Task: estimate the r2SCAN result for the (101) facet of CuO (copper monoxide) (space group P4₂/mmc) (slab thickness = 10.1 Å) (remark: doubtful: it includes the strain energy of another functional's geometry).
Answer: surface energy 0.81 J/m2

Task: estimate the WC result for Ni (nickel) (space group Fm3̄m).
Answer: density of states within about 0.2 eV of the Fermi level 1.699 states/eV per atom, mean Fermi velocity 2.813 10⁵ m/s, spin polarisation near the Fermi level -79.30 % and largest spin moment on one atom 0.685 μB
As measured, it has an ordered moment of 0.6 μB (for Ni, reduced to saturation at 0 K).